DFT results

| compound | symmetry | case | functional | remark | result | measured |
|---|---|---|---|---|---|---|
| C2I4O2Pt2 | C2/c | -0.75% (001) biaxial strain | r2SCAN+D3(BJ) | doubtful | electron band mass 1.93 m₀ | - |
| Mo3Zn | Pm-3n | - | r2SCAN+rVV10 | - | average DOS within approximately ±0.2 eV of the Fermi level 0.609 states/eV per atom | - |
| mercury sulfide | I-4m2 | - | HSE03 | - | atomic volume 26 Å^3/atom | HgS (F-43m): volume = 25.05 Å³/atom (diffraction) |
| Nb2Pt | I4/mcm | - | HSE06 | doubtful: it includes the strain energy of another functional's geometry | formation energy -0.5 eV/atom | - |
| Co2NiPd | P4/nmm | - | HSE06 | doubtful: it includes the strain energy of another functional's geometry | formation energy -0.1 eV/atom | - |
| Mn3Fe3Co2Ni2 | P4mm | -0.75% (001) biaxial strain | PBEsol | doubtful | atomic volume 10 Å^3/atom | - |
| RuRhNiCo | Cmm2 | - | HSE06 | doubtful: the cell isn't fully relaxed | formation energy 0.0 eV/atom | - |
| HfPtS3Te | P3m1 | uniaxial strain ε = +4.5% along [0001] | TPSS | - | strong-absorption onset (α = 10 μm⁻¹) 1.348 eV; optical reflectance for 589 nm light 36.25 %; index of refraction at 589 nm 3.514; imaginary refractive index (589 nm) 1.293; index of refraction at 193 nm 1.924; imaginary refractive index (193 nm) 2.050 | - |